Calculated properties

Within SevenNet-0 (machine-learned potential), Ga2La4O [I4/mmm, no. 139] (remark: without LO-TO splitting) is found to have an ω_max(Γ) of 209 1/cm. CaCsCO3F [P-6m2, no. 187] (in the CsPbCO3F lattice) was studied in DFT (PBEsol) (remark: without LO-TO splitting), where its ω_max(Γ) equals 1423 1/cm. Within DFT (PBEsol), GaRu2Y3 [P4/mmm, no. 123] (remark: without LO-TO splitting) is found to have an ω_max(Γ) of 217 1/cm. In4AsPSb2 [Cm, no. 8] (+3.6% shear deformation between [010] and [100]) was studied in DFT (PBEsol) (remark: doubtful: differences from other cells or methods may come from unequal k-meshes, smearings or other settings; without LO-TO splitting), where its ω_max(Γ) equals 299 1/cm. Within DFT (r2SCAN), PtMg2O4 [Pbam, no. 55] (remark: without LO-TO splitting) is found to have an ω_max(Γ) of 649 1/cm. Cu2YGaSe4 [I-42m] was studied in DFT (PBEsol) (remark: without LO-TO splitting), where its ω_max(Γ) equals 247 1/cm. MgZn2Se3 [Imm2] was studied in DFT (PBEsol) (remark: without LO-TO splitting), where its ω_max(Γ) equals 292 1/cm. Within hybrid DFT (HSE06), Al3GaN3As [P3m1, no. 156] (remark: without LO-TO splitting) is found to have an ω_max(Γ) of 730 1/cm. Os2B3 [P63/mmc, no. 194] was studied in DFT (PBEsol) (remark: without LO-TO splitting), where its ω_max(Γ) equals 751 1/cm. Within DFT (PBEsol), Hg4BeSSe4 [R3m, no. 160] (remark: without LO-TO splitting) is found to have an ω_max(Γ) of 517 1/cm. CdSe [Fm-3m, no. 225] (biaxial ε∥ = +1.2%, (110) plane) was studied in PET-MAD-S 1.6 (machine-learned potential) (remark: without LO-TO splitting), where its ω_max(Γ) equals 101 1/cm. In experiments on unstrained CdSe (wurtzite, P63mc), the zone-centre TO phonon is 170 cm⁻¹ (E1). AlTiAu2 [Fm-3m, no. 225] (in the Zr2TiAl lattice) was studied in PET-OMat-S (machine-learned potential) (remark: without LO-TO splitting), where its ω_max(Γ) equals 114 1/cm. Al2CuNiCo [P3m1, no. 156] was studied in DFT (PBEsol) (remark: without LO-TO splitting), where its ω_max(Γ) equals 407 1/cm. Within DFT (PBEsol), Nb7Ta2 [C2/m, no. 12] (remark: without LO-TO splitting) is found to have an ω_max(Γ) of 203 1/cm. VInO2 [R-3m] was studied in DFT (PBEsol) (remark: without LO-TO splitting), where its ω_max(Γ) equals 486 1/cm. Within SevenNet-l3i5 (machine-learned potential), RhLaAs [I41md, no. 109] (remark: without LO-TO splitting) is found to have an ω_max(Γ) of 206 1/cm. RbCuS [I4/mmm] (started as I-4m2) was studied in r2SCAN+D4 (remark: without LO-TO splitting), where its ω_max(Γ) equals 418 1/cm. GaAlW2S8 [Cm, no. 8] was studied in DFT (r2SCAN) (remark: without LO-TO splitting), where its ω_max(Γ) equals 459 1/cm. Within r2SCAN+D3(BJ), 3R-WS2 [R3m] (+2.4% uniaxial strain along [1-100]) (remark: without LO-TO splitting) is found to have an ω_max(Γ) of 434 1/cm. As measured, unstrained WS2 (P63/mmc) has a highest zone-centre phonon of 438.3 cm⁻¹ (powder, 300 K, infrared reflectance). Ga2MgSe4 [R-3m, no. 166] was studied in PET-OMAD-S+D3(BJ) (machine-learned potential) (remark: without LO-TO splitting), where its ω_max(Γ) equals 322 1/cm. Within hybrid DFT (HSE06), PtIr [Pm-3m, no. 221] (remark: without LO-TO splitting) is found to have an ω_max(Γ) of 144 1/cm. Within SG4, cubic perovskite BaMoO3 [Pm-3m] (-2% uniaxial strain along [111]) (remark: without LO-TO splitting) is found to have an ω_max(Γ) of 575 1/cm. Hf2ZrS2Se4 [C2/m] was studied in HSE06+D3(BJ) (remark: without LO-TO splitting), where its ω_max(Γ) equals 321 1/cm. Sc5Ni3 [P4/mmm] was studied in PET-OMat-S (machine-learned potential) (remark: without LO-TO splitting), where its ω_max(Γ) equals 249 1/cm. Within hybrid DFT (HSE06), SrMn2Sb2 [P-3m1] (remark: not the ground state; doubtful: it relaxed to a cell whose proportions differ from the given one's by over 8%; without LO-TO splitting) is found to have an ω_max(Γ) of 177 1/cm. Within DFT (PBEsol), MoBa3Se6 [C2/m, no. 12] (remark: without LO-TO splitting) is found to have an ω_max(Γ) of 225 1/cm. Within DFT (PBEsol), Ga3N2As [P3m1, no. 156] (remark: without LO-TO splitting) is found to have an ω_max(Γ) of 614 1/cm. PdRh2Mg6 [P-3m1, no. 164] was studied in MACE-MPA-0 (machine-learned potential) (remark: without LO-TO splitting), where its ω_max(Γ) equals 303 1/cm. Within DFT (PBEsol), ZnSiO3 [R32, no. 155] (remark: without LO-TO splitting) is found to have an ω_max(Γ) of 795 1/cm. Within DFT (r2SCAN), Cd3SnSSe3 [R3m, no. 160] (at a pressure of 1.5 GPa) (remark: without LO-TO splitting) is found to have an ω_max(Γ) of 229 1/cm. Within hybrid DFT (HSE06), RbCsHOCl [P1, no. 1] (biaxial ε∥ = +0.75%, (001) plane) (remark: doubtful: the cell may not be fully relaxed; without LO-TO splitting) is found to have an ω_max(Γ) of 3859 1/cm. Within hybrid DFT (HSE06), HfTiMnPt [P4mm] (remark: without LO-TO splitting) is found to have an ω_max(Γ) of 333 1/cm.